Within DD-RSH-CAM, C<sub>9</sub>H<sub>8</sub>ClNO<sub>3</sub> [P-1] (external pressure of 6 GPa) is found to have a theoretical minimum direct band gap of 5.480 eV.

CoNi<sub>5</sub> [P4/mmm] (+1.5% biaxial strain parallel to (001), zero out-of-plane strain) was studied in DFT (PBEsol), where its mean nearest-neighbour distance equals 2.462 Å, its shortest Co nearest-neighbour distance equals 2.462 Å and its d<sub>max</sub> from Co to its first coordination shell equals 2.479 Å.

Within OFR2, Au<sub>5</sub>Zn [P-62m] is found to have an electronic DOS in a window of about ±0.2 eV centered on the Fermi energy of 0.276 states/eV per atom.

MoCrSb<sub>4</sub> [Cm] was studied in DFT (r2SCAN), where its lattice parameter along the a axis equals 10.12 Å, its b equals 3.712 Å, its lattice constant c equals 8.174 Å, its density equals 8.039 g/cm3, its mean nearest-neighbour distance equals 2.795 Å and its lattice angle β of the conventional cell equals 121.3 degrees.

Rh<sub>3</sub>Ni [R-3m] was studied in DFT (LDA), where its total magnetic moment per atom equals 0.1 Bohr magnetons per atom.

YGaS3 [Pnma] was studied in MACE-MPA-0+D3(BJ) (machine-learned potential) (remark: without LO-TO splitting), where its maximum zone-center phonon frequency (no LO-TO splitting) equals 327 cm⁻¹.

LiAlSiGeO<sub>6</sub> [P2] ((010) in-plane biaxial strain of +1%) was studied in TASK, where its orientationally averaged effective hole mass (harmonic average) equals 2.588 m_0.

Within DFT (PBEsol), Sr<sub>2</sub>LiAgP<sub>2</sub> [Pmm2] is found to have a bulk modulus of 54 GPa.

YAgCuPb [F-43m] was studied in WC, where its V/N equals 20 Å³/atom.

Within hybrid DFT (HSE06), BaYSe<sub>2</sub>Cl [P4/mmm] is found to have an elastic tensor component C<sub>33</sub> of 115.7 GPa, an elastic tensor component C<sub>44</sub> of 13.48 GPa, a ν<sub>H</sub> of 0.282, a polycrystalline longitudinal sound velocity of 4.262 km s⁻¹, a S-wave velocity of the polycrystalline material of 2.346 km s⁻¹ and a Debye temperature (elastic) of 247.0 K.

FeCo<sub>3</sub>Ge [Cmcm] was studied in DFT (PBEsol), where its total magnetic moment per atom equals 1.3 Bohr magnetons per atom.

ordered LuTa<sub>0.5</sub>Nb<sub>0.5</sub>N<sub>2</sub>O [Pm] was studied in DFT (r2SCAN), where its V/N equals 13 Å³/atom.

CrNiSi [Pnma] (spins 90° spiral) was studied in DFT (PBEsol), where its theoretical bandgap energy equals 0.0 eV.

Fr3HF2 [P-3m1] was studied in HSEsol (remark: doubtful), where its orientationally averaged effective hole mass (harmonic average) equals 6.774 m_0.

Within hybrid DFT (HSE06), Ni<sub>2</sub>SiO<sub>4</sub> [Fd-3m] (external pressure of 20 GPa) is found to have an effective mass of electrons of 1.26 m_0.

TiB [Pnma] was studied in DFT (PBEsol), where its electronic DOS in a window of about ±0.2 eV centered on the Fermi energy equals 0.500 states/eV per atom.

Mg<sub>4</sub>Ta<sub>2</sub>Ni<sub>3</sub>Pd<sub>3</sub> [P4/mmm] was studied in DFT (PBEsol), where its ΔE<sub>f</sub> equals -0.3 eV per atom.

CoAl<sub>4</sub>Ni<sub>2</sub>Cu [P4mm] was studied in DFT (PBEsol), where its density equals 6.072 g/cm3, its mean nearest-neighbour distance equals 2.475 Å, its lattice parameter along the a axis equals 2.876 Å, its lattice constant c equals 11.50 Å and its mean distance between the aluminum site and the 12 closest atoms equals 2.610 Å.

ZnAg<sub>2</sub>Mn<sub>2</sub>O<sub>6</sub> [R-3] was studied in DFT (PBEsol), where its effective mass of electrons equals 1.85 m_0.

Within DFT (PBEsol), YInF<sub>6</sub> [R-3] is found to have a bulk modulus of 3 GPa.

As measured, unstrained PdSe2 (Pbca) has a volume of 21.20 Å³/atom (diffraction). Within DFT (r2SCAN), 1T-PdSe<sub>2</sub> (uniaxial [0001] strain of +1.2%) is found to have a V/N of 21 Å³/atom.

Within hybrid DFT (HSE06), Mg<sub>2</sub>CdPbSeTe<sub>3</sub> [Pm] is found to have an effective mass of electrons of 0.27 m_0.

C<sub>6</sub>H<sub>12</sub>N<sub>2</sub>O<sub>8</sub> [P-1] (external pressure of 2 GPa) was studied in vdW-DF-cx, where its theoretical minimum direct band gap equals 3.907 eV.

Within SevenNet-l3i5 (machine-learned potential), ScBiTe<sub>3</sub> [P-1] is found to have a bulk modulus of 22 GPa.

Within GW (G₀W₀@HSE06), C<sub>6</sub>H<sub>16</sub>O<sub>14</sub> [P-1] is found to have a theoretical minimum direct band gap of 8.834 eV.

Within DFT (r2SCAN), Al<sub>5</sub>N<sub>3</sub>PAs [C222] is found to have a configurational energy (Imm2 ordering taken as zero) of -0.529 meV per atom.

W<sub>3</sub>Pb [Pm-3n] ((111) in-plane biaxial strain of +1.5%) was studied in PET-OMat-S (machine-learned potential), where its E(ε) − E(0) equals 5.023 meV per atom and its average in-plane stress (σ<sub>xx</sub> + σ<sub>yy</sub>)/2 (tensile > 0) equals 3.000 GPa.

ordered Sn<sub>2</sub>BTe<sub>0.5</sub>Se<sub>0.5</sub> [P-6m2] (constrained to the Sn<sub>4</sub>C<sub>2</sub>TeSe lattice) was studied in hybrid DFT (HSE06), where its electronic DOS in a window of about ±0.2 eV centered on the Fermi energy equals 0.299 states/eV per atom.

GdSH [P4/nmm] (external pressure of 4 GPa) was studied in hybrid DFT (HSE06), where its total magnetic moment per atom equals 2.3 Bohr magnetons per atom.

Within PBEsol+DMFT, FeTlAl [I4mm] is found to have a largest lasting magnetic moment of any d shell in the paramagnetic regime of 0.849 μ_B, a largest instantaneous d-shell magnetic moment of 1.862 μ_B and a mass enhancement factor of 2.406.

Within DFT (r2SCAN), LuScH4F2 [I4/mmm] is found to have an orientationally averaged effective hole mass (harmonic average) of 0.650 m_0.

Within SevenNet-l3i5 (machine-learned potential), P<sub>4</sub>Te<sub>3</sub> [R-3m] (remark: doubtful: it relaxed to a cell whose proportions differ from the given one's by over 8%) is found to have a G<sub>VRH</sub> of 8.13 GPa, an E<sub>Hill</sub> of 22.26 GPa, an elastic tensor component C<sub>11</sub> of 50.34 GPa, an elastic tensor component C<sub>12</sub> of 37.09 GPa, an elastic tensor component C<sub>13</sub> of 16.08 GPa and an elastic tensor component C<sub>33</sub> of 32.86 GPa.